Benchmark for BaFe2As2 (I4/mmm)

Magnon bandwidth. Calculations give 302 meV with r2SCAN linear response. Experiment gives 200 meV (highest magnon energy, roughly, in the low-temperature orthorhombic phase, at 7 K, by inelastic neutron scattering, on coaligned single crystals).

Bulk modulus. Calculations give 60 GPa with r2SCAN. Experiment gives 65.7 GPa (tetragonal ThCr2Si2-type, 300 K, high-pressure synchrotron powder XRD).

Plasma energy. Calculations give 0.81 eV with r2SCAN. Experiment gives 1.87 eV (single crystal, in the basal plane, 300 K, ellipsometry), 1.6 eV (in the basal plane, optical reflectivity) and 1.58 eV (in the basal plane, optical reflectivity).

Debye temperature. Calculations give 288 K with r2SCAN. In the lab it is 297 K (in the antiferromagnetic phase, from the low-temperature heat capacity, on a single crystal).

Néel temperature. Calculations give 247 K with r2SCAN linear response, Monte Carlo. Measurements give 140 K (ThCr2Si2 type, single crystal), 135.4 K (single crystal, as-grown, coupled structural/magnetic transition, heat capacity) and 136 K (by neutron diffraction, on a single crystal).

Volume. Calculations give 21.52 Å³/atom with r2SCAN and 21.13 Å³/atom with r2SCAN+rVV10. In the lab it is 20.43 Å³/atom (293 K, diffraction).